Calculated properties

* 4H-Si [P63/mmc]: PET-MAD-S 1.6 (machine-learned potential) volume per atom 20.2 A^3/atom; vs lab value: Si (Fd-3m): volume 20.02 Å³/atom (300 K, diffraction)
* PdAuSn8 [C222], -3% uniaxial strain along [010]: MACE-MPA-0 (machine-learned potential) volume per atom 25.2 A^3/atom
* NaMoSO [#160], (0001)-plane biaxial strain: -1%: DFT-PBEsol volume per atom 13.2 A^3/atom
* NaBiO₂ [#15]: PBE+D4 volume per atom 15.4 A^3/atom; vs lab value: volume 15.60 Å³/atom (diffraction)